orthorhombic GaVBa2O5 (Ima2, no. 46) was studied in DFT (r2SCAN), where its largest on-site spin moment equals 1.820 μB.
orthorhombic GaRu2Gd6 (Immm, no. 71) was studied in PBE+U, where its largest on-site spin moment equals 7.010 μB.
RbNiCl3 (P63/mmc) (+2% uniaxial strain along [0001]) was studied in PBE+U, where its largest on-site spin moment equals 1.689 μB. Experimentally, unstrained RbNiCl3 (P63/mmc) has an ordered moment of 1.3 μB (for Ni, neutron diffraction).
tetragonal MnTiSr2O6 (P4/mmm, no. 123) (+2% uniaxial strain along [100]) was studied in DFT (PBEsol) (remark: not the ground state), where its largest on-site spin moment equals 2.720 μB, its energy difference ΔE with respect to the unstrained lattice equals 3.833 meV per atom and its applied uniaxial stress (σ > 0 for tension) equals 5.137 GPa.
cubic AlMo4Se8 (F-43m, no. 216) was studied in DFT (PBEsol), where its largest on-site spin moment equals 0.167 μB.
VWN2Se2 (P4/mmm) was studied in r2SCAN+rVV10, where its largest on-site spin moment equals 1.474 μB.
hexagonal MnInO3 (P6_3/mmc, no. 194) (spins alternating (0001) planes) was studied in HSE03, where its largest on-site spin moment equals 3.308 μB. Experimentally, MnInO3 (P63cm) has an ordered moment of 3.25 μB (for Mn, at 1.5 K, by neutron diffraction, on a powder).
Within PBE+U, rhombohedral CdAg4Cr3O8 (R-3m, no. 166) is found to have a largest on-site spin moment of 2.990 μB.
Within DFT (r2SCAN), monoclinic Mo2VNaO8 (C2/c, no. 15) is found to have a largest on-site spin moment of 1.720 μB.
Within DFT (r2SCAN), V2SbO6 (P42nm) is found to have a largest on-site spin moment of 1.720 μB.
Within HSEsol, rhombohedral FeMgO3 (R-3, no. 148) is found to have a largest on-site spin moment of 2.044 μB.
Heusler InFeCo2 was studied in DFT (PBE), where its largest on-site spin moment equals 2.830 μB, its polycrystalline Poisson's ratio ν (Hill average) equals 0.323, its aggregate compressional wave velocity VP equals 5.227 km/s, its polycrystalline transverse sound velocity equals 2.670 km/s and its Debye temperature derived from elastic moduli equals 375.6 K.
Within DFT (r2SCAN), RbNa2Mn2F7 (I4/mmm) is found to have a largest on-site spin moment of 4.580 μB.
triclinic RuLaBa2O6 (P-1, no. 2) was studied in vdW-DF-cx, where its largest on-site spin moment equals 1.883 μB. In experiments on it, the ordered moment is 1.96 μB (powder, for Ru, neutron diffraction).
orthorhombic V2ScKF10 (Pmma, no. 51) was studied in DFT (r2SCAN), where its largest on-site spin moment equals 1.860 μB.
Within DFT-LDA, trigonal VMoS2Se2 (P3m1, no. 156) (+3% biaxial strain in the (0001) plane) is found to have a largest on-site spin moment of 0.765 μB.